Task: estimate the PET-OMat-S (machine-learned potential) result for Ti2NbTaSi4 (Pmmm).
Answer: mean atomic volume 15.4 Å³/atom

Q: What does PET-OMAD-S (machine-learned potential) give for thallium monochloride (TlCl) (Fm3̄m)?
A: The mean atomic volume is 31.7 Å³/atom.
When TlCl (Pm-3m) is measured, the volume is 29.68 Å³/atom (diffraction).

Task: estimate the PET-OMAD-S (machine-learned potential) result for SnAlSrH (P3m1).
Answer: mean atomic volume 21.4 Å³/atom

Q: What does MACE-MPA-0 (machine-learned potential) give for indium monoarsenide (InAs) (Cmcm) (remark: doubtful)?
A: The mean atomic volume is 24.5 Å³/atom.
Measurements on InAs (F-43m) find a volume of 27.79 Å³/atom (diffraction).

Task: estimate the LDA result for copper monoxide (CuO) (P6₃/mmc) (at 1 GPa) (remark: doubtful: it relaxed to a cell whose proportions differ from the given one's by over 8%).
Answer: mean atomic volume 11.0 Å³/atom
Experiment gives CuO (C2/c) at ambient pressure a volume of 10.13 Å³/atom (diffraction).

Task: estimate the PBEsol result for TaTiZrN₃ (P3m1).
Answer: mean atomic volume 10.5 Å³/atom

Q: What does revPBE give for ordered Ta₀.₅Nb₀.₅C (P6̄m2) (+1.6% biaxial strain in the (0001) plane)?
A: The mean atomic volume is 13.7 Å³/atom.

Q: What does r2SCAN give for marcasite-type RuSb2 (Pnnm)?
A: The mean atomic volume is 21.5 Å³/atom.
Experiment gives it a volume of 21.05 Å³/atom (diffraction).

Q: What does SevenNet-l3i5+D3(BJ) (machine-learned potential) give for defect chalcopyrite zinc indium telluride?
A: The mean atomic volume is 32.9 Å³/atom.

Task: estimate the PBE result for AgNaO (I4/mmm).
Answer: mean atomic volume 17.9 Å³/atom
In the lab, AgNaO (I4/mmm) shows a volume of 17.43 Å³/atom (diffraction).

Task: estimate the PET-MAD-S 1.6 (machine-learned potential) result for Al₆CuIr (P6̄m2).
Answer: mean atomic volume 15.3 Å³/atom

Task: estimate the SevenNet-l3i5 (machine-learned potential) result for TiZrPbSrO₆ (I4̄).
Answer: mean atomic volume 13.4 Å³/atom

Task: estimate the r2SCAN+D3(BJ) result for rock-salt rubidium chloride (Fm3̄m).
Answer: mean atomic volume 35.1 Å³/atom
In the lab, RbCl (Fm-3m) shows a volume of 35.60 Å³/atom (diffraction).

Q: What does MACE-MPA-0 (machine-learned potential) give for ordered InP₀.₅As₀.₅ (P4̄m2)?
A: The mean atomic volume is 28.1 Å³/atom.

Q: What does MACE-MPA-0 (machine-learned potential) give for EuGeN₂ (P3m1) (remark: doubtful: it relaxed to a cell whose proportions differ from the given one's by over 8%)?
A: The mean atomic volume is 16.0 Å³/atom.

Q: What does LDA give for SrPbSe2 (R-3m)?
A: The mean atomic volume is 28.7 Å³/atom.